First-principles data

| compound | symmetry | case | method | remark | average volume per atom [Å^3/atom] | expt. |
|---|---|---|---|---|---|---|
| In4GaAl2P7 | R3m | - | PBE | - | 24 | - |
| Mo4S5SeTe2 | Cm | - | rev-vdW-DF2 | - | 20 | - |
| 4H-SiC | P63mc | - | MACE-MPA-0+D3(BJ) (machine-learned potential) | - | 10 | SiC (R3m): volume = 10.33 Å³/atom (diffraction) |
| Ag6CdCl8 | Fm-3m | - | PBEsol | - | 21 | - |
| 2H-copper gallium oxide | P6_3/mmc | (0001) in-plane biaxial strain of +3% | PBEsol | - | 11 | unstrained CuGaO2 (R-3m): volume = 11.32 Å³/atom (diffraction) |
| ordered In0.5Ga0.5N | R3m | - | optB86b-vdW | - | 14 | - |
| Cr3Ir | Pm-3n | +0.8% uniaxial strain along [110] | PET-OMAD-S (machine-learned potential) | - | 12 | unstrained Cr3Ir (Pm-3n): volume = 12.71 Å³/atom (diffraction) |
| IrNiSi4 | R-3m | 2 GPa | PBEsol | - | 14 | - |
| CdZnTe2 | R3m | - | Stillinger-Weber (force field) | - | 31 | - |
| Hg7ZnSe3Te5 | R3m | +1.5% biaxial strain in the (0001) plane | PBEsol | - | 32 | - |
| Fe3C (iron carbide) | Pnma | (100) in-plane biaxial strain of -1.5% | MACE-MPA-0 (machine-learned potential) | - | 9 | unstrained Fe3C (Pnma): volume = 9.68 Å³/atom (180 K, diffraction) |
| α-quartz beryllium fluoride | - | - | PBE | doubtful | 12 | volume = 11.21 Å³/atom (100 K, diffraction) |
| Ba2Bi | I4/mmm | - | PET-OMAD-S (machine-learned potential) | - | 43 | - |
| TaP (tantalum phosphide) | P-6m2 | (11-20) in-plane biaxial strain of -2.25% | PW91 | - | 16 | - |
| zinc-blende boron phosphide | F-43m | (111) in-plane biaxial strain of -4.5% | GFN1-xTB (tight binding) | - | 11 | unstrained BP (F-43m): volume = 11.68 Å³/atom (diffraction) |
| AsBiGe2Se5 | P3m1 | - | rVV10 | - | 26 | - |